Crystal, Symmetry, System, experiment, Functional, Remark, Result
B1 lithium bromide, -, -, zone-centre TO phonon = 170.9 cm⁻¹ (300 K), LAK, -, zone-center TO phonon frequency 126 1/cm
Na2O6Si2Zn, Fdd2, -, -, r2SCAN, -, √⟨u_a²⟩ of Si at 298 K 0.072 Å; rms displacement u_rms of Si along [010] at T = 298 K 0.078 Å; r.m.s. amplitude of thermal vibration of Si along the c-axis at T = 298 K 0.078 Å; √⟨u_a²⟩ of O at 298 K 0.096 Å; rms displacement u_rms of O along [010] at T = 298 K 0.099 Å; r.m.s. amplitude of thermal vibration of O along the c-axis at T = 298 K 0.109 Å
Ba3Ir2H12, P-3m1, 193Ir Mössbauer spectrum, -, r2SCAN, -, Ir Mössbauer ΔE_Q -0.16 mm/s; principal component of the electric field gradient at the iridium site -1.01 ×10²¹ V/m²; quadrupole asymmetry parameter for iridium 0.00
TlV4O10, P-1, -, TlV4O10 (C2/m): volume = 13.49 Å³/atom (diffraction), r2SCAN+U, -, average volume per atom 13.6 Å³/atom
MnIrAl2 intermetallic, I4/mmm, -, -, r2SCAN, -, absolute value of the nuclear quadrupole coupling constant of iridium 341 MHz; highest Ir NQR frequency 171 MHz
Hf2Au2Al intermetallic, Cmmm, recoil-free γ-ray resonance absorption by gold-197, -, r2SCAN, -, Au Mössbauer ΔE_Q 3.93 mm/s; principal component of the electric field gradient at the gold site 36.6 ×10²¹ V/m²; quadrupole asymmetry parameter for gold 0.27
Cd2OS, I-42d, -, -, HSE06+SOC, -, intrinsic Seebeck coefficient at 900 K with DOS scattering -722 μV/K
SSe2, P1, absolute temperature 300 K, -, r2SCAN+rVV10, -, lattice heat conductivity 0.50 W/m·K; isotopically pure lattice thermal conductivity 0.51 W/m·K; κ_lat (grain size 100 nm) 0.46 W/m·K; phonon thermal diffusivity 0.38 mm²/s; volumetric heat capacity at constant volume 1.31 MJ/(m³ K); heat-capacity-weighted anharmonic linewidth (% of frequency) 5.2
CeZn5, P6/mmm, -, -, r2SCAN, -, avg. Bader charge (Ce) 1.38 e; avg. Bader charge (Zn) -0.28 e
HKMnO10P3, P-1, -, -, r2SCAN+U shifted to the HSE06 gap, -, threshold energy for direct absorption of 10 per micrometer 6.42 eV
Bi2Ge3S6, R3m, -, -, HSE06+SOC, -, intrinsic Seebeck coefficient at 300 K with DOS scattering -8 μV/K; intrinsic Seebeck coefficient at 600 K with DOS scattering 3 μV/K
fcc Ni(110)/cuprite Cu2O(110) interface, -, -, -, r2SCAN+rVV10, -, interface dipole potential step ΔV 0.12 eV
bismuth indium oxide BiInO4, P2/c, hole-type charge carriers, -, HSE06+SOC, -, thermopower at 600 K for a doping level of 1e+18 cm⁻³ 848 μV/K; thermopower at 600 K for a doping level of 1e+19 cm⁻³ 649 μV/K; thermopower at 600 K for a doping level of 1e+20 cm⁻³ 451 μV/K; thermopower at 600 K for a doping level of 1e+21 cm⁻³ 257 μV/K
Y8AuIn3 intermetallic, P63mc, -, -, r2SCAN, -, principal component of the electric field gradient at the gold site 15.4 ×10²¹ V/m²; quadrupole asymmetry parameter for gold 0.00; absolute value of the nuclear quadrupole coupling constant of gold 204 MHz; highest Au NQR frequency 102 MHz
Mn2Pt9Cu, P4/mmm, -, -, r2SCAN+SOC, -, orbital moment μ_L of Mn for spins parallel to the c axis 0.024 μB; orbital moment μ_L of Mn for spins parallel to the a axis 0.025 μB
lanthanum ruthenium gallium carbide LaRu2Ga2C, P4/mmm, -, -, r2SCAN, -, energy of the lowest plasmon mode 14.31 eV; spectral width of the hyperbolic regime 0.00 eV
CuGaMg3PtY3, P-6, -, -, r2SCAN, -, principal component of the electric field gradient at the platinum site 27.7 ×10²¹ V/m²; quadrupole asymmetry parameter for platinum 0.00
BaN8OSi6, Imm2, substitutional fluorine on the oxygen site, -, r2SCAN with HSE06 band edges, further charges may be stable, "PL FWHM (300 K, hole capture, initial charge -1) 0.86 eV"
HfCoCuIn, F-43m, -, -, r2SCAN+SOC, -, Hf orbital moment for magnetization along [1 −1 1] 0.001 μB
amorphous FeTaB (atomic ratio Fe:Ta:B = 73:11:16), -, -, -, r2SCAN, a learned potential made the glass; the density missed its lab check, mean coordination by solid-angle shells 12.235; mean bond length by solid-angle shells 2.544 Å
ordered Sc0.25Ga0.75N, Cm, -, -, r2SCAN, -, rms vibrational amplitude of scandium along a single axis at T = 298 K 0.064 Å; rms vibrational amplitude of gallium along a single axis at T = 298 K 0.062 Å; rms vibrational amplitude of nitrogen along a single axis at T = 298 K 0.068 Å
film of a-Sr0.8Dy0.2O1.1 on GaN, -, -, -, r2SCAN with hybrid band edges, a learned potential made the glass; 4f levels left out; this method missed its lab check, valence band offset of GaN with respect to Sr0.8Dy0.2O1.1 0.188 eV
C4Mg3O12Sr, R32, absolute temperature 300 K, -, r2SCAN, -, "lattice thermal conductivity κ_L of an individual 100 nm crystallite along the a axis 3.5 W/m·K; single-grain lattice thermal conductivity κ_l (b axis, 100 nm grain) 3.5 W/m·K; single-grain lattice thermal conductivity κ_l (c axis, 100 nm grain) 3.3 W/m·K"
AuCl6Cs2H, I4/mmm, -, -, r2SCAN+rVV10, -, absolute value of the nuclear quadrupole coupling constant of gold 19.6 MHz; highest Au NQR frequency 9.79 MHz
Cu2AuZn intermetallic, P4/mmm, -, -, r2SCAN, -, principal component of the electric field gradient at the gold site -6.76 ×10²¹ V/m²; quadrupole asymmetry parameter for gold 0.00
Sr4LaO(BO3)3, Cm, at 300 K, -, r2SCAN, -, frequency at which the normalised accumulated lattice thermal conductivity reaches 50% 66 1/cm
Mn2Ni9Zn, P4/mmm, -, -, r2SCAN+SOC, -, MAE per unit volume -0.034 MJ/m³; magnetic anisotropy energy (MAE) -0.0028 meV per magnetic atom
gold indium selenide AuInSe2, C2, -, -, r2SCAN+rVV10, -, principal component of the electric field gradient at the gold site -43.9 ×10²¹ V/m²; quadrupole asymmetry parameter for gold 0.12; absolute value of the nuclear quadrupole coupling constant of gold 580 MHz; highest Au NQR frequency 291 MHz
MnAu4Bi intermetallic, P4/mmm, -, -, r2SCAN+SOC, -, orbital moment μ_L of Mn for spins parallel to the c axis 0.011 μB; orbital moment μ_L of Mn for spins parallel to the a axis -0.020 μB
SrIrPdSn2 intermetallic, P4/nmm, recoil-free γ-ray resonance absorption by iridium-193, -, r2SCAN, -, Ir Mössbauer ΔE_Q -0.30 mm/s; principal component of the electric field gradient at the iridium site -1.98 ×10²¹ V/m²; quadrupole asymmetry parameter for iridium 0.00
BiSb3Te6, Cm, hole-type charge carriers, -, HSE06+SOC, -, peak thermoelectric power factor per relaxation time at 900 K 54 ×10¹⁰ W/(m K² s)
orthorhombic BiF3(010) with an orthorhombic CaB2O4(101) overlayer, -, -, -, r2SCAN+rVV10 with HSE06 band edges, this method missed its lab check, conduction band offset of CaB2O4 with respect to BiF3 2.37 eV